Calculated properties

crystal, space group, system, experiment, theory, theoretical VBM–CBM gap [eV]
orthorhombic AlBN2, #25, at a pressure of 3 GPa, -, PBE0, 4.43
cubic potassium hexachlorostannate, #225, -, -, PBEsol+D3, 2.39
polar orthorhombic zirconia, -, -, ZrO2 (P21/c): band gap 5.5 eV, HSE06, 5.52
ZB indium phosphide, -, -, "band gap 1.35 eV (sphalerite, at Γ)", HSE06, 1.04